According to PBEsol, YSc2InN4 in #12 has a volume of 12 Å³/atom.

According to PBE+D3(BJ), ordered In0.125Ga0.875Se in #156 ((0001) biaxial strain, ε = -1.5%) has a volume of 25 Å³/atom.

Measurements on unstrained Li3PO4 (Pmn21) find a volume of 9.72 Å³/atom (diffraction). According to PBE, β-Li3PO4 in #31 ((100) biaxial strain, ε = -1.5%) has a volume of 10 Å³/atom.

According to PBEsol, RbPb2PBr2 in #187 ((0001) biaxial strain, ε = -1%) has a volume of 31 Å³/atom.